Simulation summary

* Mn₃FeGe₂ (space group Ibam, no. 72): DFT (r2SCAN) bandwidth of hyperbolic dispersion 0.00 eV, chroma √(a*² + b*²) 5, CIE L* 79, a* 2, b* 4, lowest plasma energy ħω_p over all polarisations 1.31 eV
* Ba₂Ta₅Nb₁₀O₃₂ (space group P1̄, no. 2): DFT (r2SCAN) V/N 13 Å³ per atom
* NdAlO₃ perovskite (space group R3̄c, no. 167): r2SCAN+rVV10 V/N 11 Å³ per atom [observed: volume = 10.69 Å³/atom (diffraction)]
* ZrTiN2 (space group R-3m): DFT (r2SCAN) V/N 11 Å³ per atom
* MoTc₂Si(210) surface (space group P4₂/mmc, no. 131): DFT (r2SCAN) vacuum work function 4.6 eV
* TlAuGeTe₃ (space group P4/mcc, no. 124): DFT (r2SCAN) density 7.07 g cm⁻³, formation energy ΔE_cp relative to the most competing phases 6 meV/atom, cohesive energy 2.87 eV atom⁻¹
* TiTa₄N₆(112̄0) surface (space group P6₃22, no. 182): DFT-PBEsol surface energy γ 2.5 J/m^2
* calcite-type GaBO₃: DFT (r2SCAN) incompressibility 215 GPa
* B8 BeTe: DFT (r2SCAN) ΔE_f 0.1 eV atom⁻¹
* RuZn5 (space group I4/m), element: Zn: r2SCAN, harmonic lowest zone-centre optical mode frequency calculated with r2SCAN (negative if imaginary) -59 cm⁻¹, highest Γ-point phonon frequency without LO-TO splitting (r2SCAN) 253 cm⁻¹, r2SCAN minimum phonon frequency ω_min over cell-doubling modes (< 0 if imaginary) -49 cm⁻¹, most negative vibrational frequency with the r2SCAN meta-GGA (0 if all frequencies are real) -59 cm⁻¹, highest frequency in the r²SCAN phonon dispersion 253 cm⁻¹
* Ge₂Si₅As (space group P3̄m1, no. 164): r2SCAN+D4 density 3.52 g cm⁻³, formation energy ΔE_cp relative to the most competing phases 29 meV/atom
* Cs₂P₄O₁₁ (space group Fmm2, no. 42): HSEsol calculated energy band gap 6.9 eV
* Nb₃Tc₄ZnSi (space group I4mm, no. 107): DFT-PBEsol net magnetization 0.0 μB/atom
* Cu₂CdSiTeSe₃ (space group Cm, no. 8): r2SCAN's bands fitted to HSE06's (with spin-orbit coupling) E_g of the adopted band structure in HSE06 with spin-orbit interaction 1.31 eV
* BaN₄ (space group P4₂/mnm, no. 136): DFT (r2SCAN) (remark: the magnetic order is undecided) maximum on-site magnetic moment 0.14 μ_B, magnetization 0.00 T, Fermi-level spin polarization magnitude 0.00 %
* CsTaBr6 (space group R-3), (11-20) surface: r2SCAN+rVV10 ionisation energy 7.0 eV
* MnGa₂O₄ (space group Fd3̄m, no. 227), temperature: 300, grain: 50: Boltzmann equation in PET-OMat, on a structure that the potential relaxed and DFT didn't mean LTC at 300 K (phonon Boltzmann equation, machine-learned force field) 12.23 W/(m K), κ_ph at 300 K along the most thermally conductive direction, from the BTE using a machine learning potential (MLP) 12.23 W/(m K), κ_L along the lowest-κ direction at 300 K (MLIP, BTE) 12.23 W/(m K), max-to-min anisotropy ratio of the phonon thermal conductivity at 300 K from BTE calculations with a machine-learned force field 1.00, average lattice thermal conductivity without isotope scattering at 300 K from the Boltzmann transport equation with a machine-learned interatomic potential 12.28 W/(m K), MLIP-predicted mean relative line width of the phonon modes at 300 K from the Peierls-Boltzmann equation 2.14 %
* FeInF₅ (space group C2/c, no. 15): HSE06, on the structure from r2SCAN+U, of the electrons alone, at long wavelengths optical birefringence 0.007, index of refraction (n) 1.506
* PrAuAl (space group Pnma, no. 62): DFT (r2SCAN) (remark: 4f moments left out) net magnetization 0.0 μB/atom
* MnCoGe (space group Ima2, no. 46): DFT (r2SCAN) ΔE_f -0.2 eV atom⁻¹
* Mn₁₅WO₃₂ (space group Fmmm, no. 69), gap: HSE06, wavelength: 365, period: 100, width: 30, height: 150: r2SCAN+U, with independent particles real part of the film's complex refractive index at 365 nm 3.21, imaginary refractive index k of the film at 365 nm 1.29
* MgAlCrO₄ (space group Imma, no. 74): r2SCAN+U density 4.00 g cm⁻³, formation energy ΔE_cp relative to the most competing phases 2 meV/atom
* Ba₂CdTaO₆ (space group Fm3̄m, no. 225): DFT (r2SCAN) root mean square Fermi velocity 3.27 10⁵ m/s, plasma frequency for light polarized along a 2.93 eV, plasma frequency along the b axis 2.93 eV, plasma frequency along the c axis 2.93 eV
* Gd₂Y₂O₄TeF₂ (space group I4/mmm, no. 139): hybrid DFT (HSE06) calculated energy band gap 2.0 eV